1. CoGe2 (Cmce), +4.5% biaxial strain in the (100) plane, other dimensions held: PBEsol density of states within about 0.4 eV of the Fermi energy 0.567 states/eV per atom, strain energy per atom 52.87 meV atom⁻¹, average in-plane normal stress (+ tensile, − compressive) 12.17 GPa
2. AmOBr, sheet: r2SCAN net magnetic moment μ 2.00 μB per atom
3. Ag$_2$SiO$_3$ (silver metasilicate) (P2$_1$2$_1$2$_1$), +1.5% (001) biaxial strain: SevenNet-l3i5 (machine-learned potential) volume 14.1 Å³/atom [observed: unstrained Ag2SiO3 (P212121): volume 13.35 Å³/atom (diffraction)]
4. Cd$_3$Zn$_3$S$_2$Te$_4$ (P3m1): HSE06 theoretical E$_g$^dir 0.927 eV
5. HfTi$_2$SnS$_8$ (P3m1), pressurized to 2 GPa: HSE06+D3 theoretical bandgap energy 1.09 eV
6. Ta$_2$Pt$_2$GeSi (Pmc2$_1$): HSE06 formation enthalpy -0.72 eV per atom
7. Ni2Se3 (R-3): rMS-RPBEl density of states within about 0.2 eV of the Fermi energy 0.580 states/eV per atom
8. Li3MgIr4Zn4 (Cm): HSE06 (remark: doubtful: it includes the strain energy of another functional's geometry) formation enthalpy -0.22 eV per atom
9. inverse Heusler Mn$_2$CoAl (F-43m), strained +1.8% in shear between [110] and [001]: MACE-MPA-0 (machine-learned potential) strain energy per atom 1.347 meV atom⁻¹, shear stress σ$_s$ 2.045 GPa
10. Ir7Sn (Fm-3m), +2.4% uniaxial strain along [110]: PET-MAD-S 1.6 (machine-learned potential) volume 14.9 Å³/atom
11. Na3TeF (Pm-3m), +1% biaxial strain in the (001) plane: PBEsol theoretical bandgap energy 2.08 eV
12. Mn$_2$CuC (R-3m), in the Mn$_2$ZnC lattice: optB86b-vdW theoretical bandgap energy 0.00 eV
13. NiAg$_2$In$_3$ (P3m1): WC density of states within about 0.2 eV of the Fermi energy 0.403 states/eV per atom
14. C$_7$H$_7$IN$_2$O (P-1): RS-DDH theoretical bandgap energy 4.11 eV
15. UPSe (P4/nmm), under uniaxial strain of +0.8% in the [001] direction: PBEsol+SOC (remark: doubtful) net magnetic moment μ 0.52 μB per atom [observed: unstrained UPSe (I4/mmm): saturation moment per atom 0.3433 μB (5 K, spontaneous moment from easy-axis magnetisation)]
16. Y$_3$Mn$_3$Zn$_2$N$_2$ (R-3m): HSE06 volume 17.7 Å³/atom